Computed values

formula  space group  system  theory  remark  result  measured
trigonal AgSnGaF6  P3  -  r²SCAN+rVV10  -  cell volume per atom 13.0 Å³ per atom  -
tetragonal Mn8Ge  I4/mmm  ε_biax = -0.8% in the (001) plane  DFT-r2SCAN  -  out-of-plane strain ε⊥ for the (001) orientation 1.028 %  -
monoclinic Bi2GaS4I  C2/m  -  BLYP  doubtful  hole effective mass (harmonic mean over directions) 0.923 m_e  -
orthorhombic V5P6  Cmmm  -  PET-OMat-S (machine-learned potential)  -  minimum optical phonon frequency ω_min at the Γ point (imaginary modes negative) -186.0 cm^-1  -
trigonal Ga7AlSe5S3  P3m1  -  HSE06+D3  -  unit cell dimension a 3.692 Å; c lattice constant 32.48 Å; theoretical density 4.357 g/cm^3; mean nearest-neighbor separation 2.408 Å; shortest Se–neighbor distance in the first coordination shell 2.424 Å; maximum distance from Se to its first-shell neighbors 2.440 Å  -
cubic Hf3Pt  Pm-3n  -  PET-OMat-S (machine-learned potential)  -  B0 136 GPa  -
tetragonal VAu3  I4/mmm  -  DFT-PBEsol  not the ground state  near-Fermi-level density of states (DOS, window half-width ≈ 0.2 eV) 1.094 states/eV per atom; average electron speed at the Fermi level 2.147 10⁵ m/s; spin polarization P close to the Fermi level 56.07 %; Voigt–Reuss–Hill shear modulus 45.70 GPa; polycrystalline Young's modulus (Hill) 125.6 GPa; elastic stiffness constant C11 208.7 GPa  -
orthorhombic TaMnIrNi  Pmmm  -  DFT-PBEsol  -  cell volume per atom 13.2 Å³ per atom  -
tetragonal Nb5W4Co  P4/mmm  ε_biax = +1.5% in the (100) plane  DFT-r2SCAN  not the ground state; doubtful  c lattice constant 16.09 Å; theoretical density 12.57 g/cm^3; mean nearest-neighbor separation 2.775 Å; shortest W–neighbor distance in the first coordination shell 2.778 Å; maximum distance from W to its first-shell neighbors 3.307 Å; out-of-plane strain ε⊥ for the (100) orientation -1.202 %  -
monoclinic Mg3Pb3Cu4In4  C2/m  C2/m ordering, 75% unlike pairs  optPBE-vdW  -  calculated band gap 0.00 eV  -
orthorhombic Ti2Pd3NiGe3  Amm2  ε_biax = -0.75% in the (001) plane  optB88-vdW  -  near-Fermi-level density of states (DOS, window half-width ≈ 0.2 eV) 0.936 states/eV per atom  -
orthorhombic In4AsSb3  Amm2  -  DFT-r2SCAN  -  cell volume per atom 33.6 Å³ per atom  -
monoclinic Sc2Mn2Ga2C  C2/m  ε_biax = -1.6% in the (001) plane  DFT-r2SCAN  -  unit cell dimension a 10.24 Å; lattice constant b 3.258 Å; c lattice constant 7.025 Å; theoretical density 5.896 g/cm^3; mean nearest-neighbor separation 2.134 Å; shortest Mn–neighbor distance in the first coordination shell 1.818 Å  -
trigonal LaPtSbO6  P-31c  -  DFT-HSE06  -  cell volume per atom 13.8 Å³ per atom  -
tetragonal Co4Ga3Sn  P4/mmm  -  DFT-r2SCAN  -  unit cell dimension a 2.859 Å; c lattice constant 12.10 Å; theoretical density 9.462 g/cm^3; mean nearest-neighbor separation 2.496 Å; shortest Sn–neighbor distance in the first coordination shell 2.691 Å; maximum distance from Sn to its first-shell neighbors 3.194 Å  -
tetragonal Cu2ZnSnS4  I-4  pressure: 4 GPa  DFT-r2SCAN  -  CBM effective mass 0.14 m_e  -
orthorhombic Mn3Ni5  Cmmm  +1% axial strain in the [010] direction  DFT-PBEsol  -  calculated band gap 0.00 eV  -
trigonal Li2V2Se3S  P3m1  -  PET-OMAD-S (machine-learned potential)  -  Voigt–Reuss–Hill shear modulus 52.55 GPa; polycrystalline Young's modulus (Hill) 128.0 GPa; elastic stiffness constant C11 162.2 GPa; elastic stiffness constant C12 49.09 GPa; elastic stiffness constant C13 34.33 GPa; elastic stiffness constant C33 127.0 GPa  -
triclinic C18H12Br4  P-1  -  rVV10  -  cell volume per atom 12.5 Å³ per atom  -
monoclinic C14H8N2  P21  pressure: 1.5 GPa  rVV10  doubtful: two programs disagree under rVV10  hole effective mass (harmonic mean over directions) 2.132 m_e  -
tetragonal Cu3FePdNi3  P4mm  -  SevenNet-l3i5 (machine-learned potential)  -  E_f 0.00 eV atom⁻¹  -
orthorhombic Ba4YAsO8  Cmmm  -  MVS  -  hole effective mass (harmonic mean over directions) 2.488 m_e  -
tetragonal Hf4ZrCo5  P4/mmm  -  DFT-PBEsol  doubtful  near-Fermi-level density of states (DOS, window half-width ≈ 0.2 eV) 1.044 states/eV per atom; spin polarization P close to the Fermi level -12.72 %  -
tetragonal Sr2TiPtO6  P4/mbm  -  DFT-r2SCAN  -  ΔE vs. I4/m order 14.94 meV per atom  -
tetragonal Mo2WGe2  P4/mbm  -  HSEsol  -  near-Fermi-level density of states (DOS, window half-width ≈ 0.2 eV) 0.508 states/eV per atom  -
monoclinic KAuCdTe2  P2/c  -  DFT-PBEsol  without LO-TO splitting  highest Γ-point phonon frequency 199 cm^-1  -
C4H12Si  Pnma  -  r²SCAN+D3(BJ)  -  cell volume per atom 9.2 Å³ per atom  -
antiperovskite Sr3SnO  Pm-3m  ε_biax = -2% in the (001) plane  TPSS  -  cell volume per atom 26.8 Å³ per atom  -
ScRh  P4/mmm  -  vdW-DF3-opt2  -  cell volume per atom 16.4 Å³ per atom  ScRh (Pm-3m): volume = 16.45 Å³/atom (diffraction)
cubic Kr  Fm-3m  -  HSE06+D3  -  cell volume per atom 55.9 Å³ per atom  -
CsNa2NbO4  I-42m  -  DFT-PBEsol  -  theoretical density 3.936 g/cm^3; mean nearest-neighbor separation 2.122 Å; unit cell dimension a 5.993 Å; c lattice constant 7.888 Å; mean Nb-site bond distance (CN = 4) 1.856 Å  -
VAu5Ag2  I4/mmm  -  DFT-r2SCAN  -  near-Fermi-level density of states (DOS, window half-width ≈ 0.2 eV) 0.495 states/eV per atom; spin polarization P close to the Fermi level 37.57 %; largest local spin magnetic moment μ_spin 2.550 μ_B  -